r²SCAN predicts that V_Zn^{×} in zinc-blende ZnS (space group F-43m) has a net magnetic moment of the vacancy supercell relative to the pristine supercell of 1.56 μ_B.

r2SCAN+rVV10 gives SrGaGeH (space group P3m1) a calculated VBM–CBM gap of 0.8 eV.

r²SCAN predicts that Nb2AlGeSb2 (space group Amm2) has a formation energy of -0.2 eV atom⁻¹.

r²SCAN predicts that CsLiWO4 (space group F-43m) has a conduction-band density of states effective mass of 0.57 m0, a m*_e along the lightest axis of 0.58 m0, a heaviest principal electron mass of 0.58 m0, a vertical energy gap from the conduction band edge to the next band up of 0.71 eV, a hole density-of-states effective mass of 16.47 m0 and a hole effective mass in the lightest direction of 3.85 m0.

r2SCAN+U+V predicts that CrOCl (space group Pmmn) (element: Cr) has an average U value from linear response theory with r²SCAN of 5.50 eV and a mean extended Hubbard parameter V for metal–ligand pairs (r2SCAN, linear response) of 0.71 eV.

Our DFT code (LDA) predicts that ⅓ F + ⅓ H + ⅓ NH2 on the Si face of 3C-SiC(111) at −3% strain has an energy change upon grafting of -0.599 eV per site, a surface ionization potential of 5.24 eV and an electron affinity (EA) of 4.16 eV.

r2SCAN+rVV10 gives the (001) LaNi2Ge2 surface (space group I4/mmm) (no spin) a surface energy of 1.5 J m⁻².

r²SCAN gives YMgNi4 (space group F-43m) (remark: the magnetic order is undecided) a total magnetic moment per atom of 0.1 μB per atom.

r²SCAN gives IrGa (space group P213) a volume of 14 Å3/atom. Experiment gives IrGa (Pm-3m) a volume of 13.55 Å³/atom (diffraction).

r2SCAN+rVV10 predicts that BaGaSn (space group P63/mmc) has a calculated VBM–CBM gap of 0.0 eV.

HSE06 predicts that NiTi2S4 (space group C2/m) has a calculated VBM–CBM gap of 0.3 eV.

HSE (32% exact exchange) defect energies with charge neutrality predicts that AlGaN of 33% aluminum composition grown at 1200 °C and Δμ(N) = −1 eV with 10^19.3 silicon atoms per cm³ (remark: the most electrons that any dose of the donor gives) has a log10 of the doping limit per cubic centimeter of 19.68.

VASP (PBE, half hole) gives the HCC–Si–O–Si–H surface dimer under −1% strain a Si 2p chemical shift for the left atom of 1.34 eV and a ΔE_B(Si 2p) of the right atom of 0.95 eV.

r²SCAN gives the (110) cubic Laves phase Au2Pb surface a surface energy of 0.7 J m⁻².

r²SCAN predicts that SiO2: α-quartz with 2 N and 1 O added, structure 1d3eb5 has a net change in energy since the start of -10.25 eV.

VASP (PBEsol) gives MoSe2 doped to 10^20.7 cm⁻³ with tantalum and grown at 1100 °C with the anion chemical potential a fraction 0.65 of the way from the anion-poor to the anion-rich limit a log10 of the hole concentration in cm⁻³ of 20.70, an acceptor ionization energy E_A of 0.0840 eV, a decimal logarithm of the solubility in atoms per cubic centimetre of 21.18 and a solute supersaturation Δμ of -0.348 eV.

Our DFT code (PBEsol) gives Si: silicon with 1 Ga added and 3 Si removed, structure 844d6e a net change in energy since the start of 0.00 eV.

HSE06 predicts that YTaON2 (space group Cc) has a volume of 13 Å3/atom.

VASP (PBE-D3) predicts that cancrinite-type AlPO4 at 1.8 bar and 293 K (CF4 alone) has a diffusion barrier of 0.175 RT and a log10(K_H [mmol g⁻¹ bar⁻¹]) of 1.07.

PBE gives purple plague (AuAl2) a volume of 19 Å3/atom. In the lab, it shows a volume of 18.00 Å³/atom (diffraction).

Our DFT code (r2SCAN) predicts that WS2, doped with 10^20.3 cm⁻³ Nb, grown at 1100 °C with anion share 0.85 has a log10 of the hole concentration in cm⁻³ of 20.30 and a solute supersaturation Δμ of -0.414 eV.

PBEsol predicts that LaPdAs (space group P63/mmc) has a formation energy of -1.3 eV atom⁻¹.

r²SCAN predicts that MgNb2B5 (space group R-3m) has a total magnetic moment per atom of 0.0 μB per atom.

evGW0 gives Li2BeCl4 (space group Fd-3m) a calculated VBM–CBM gap of 9.3 eV.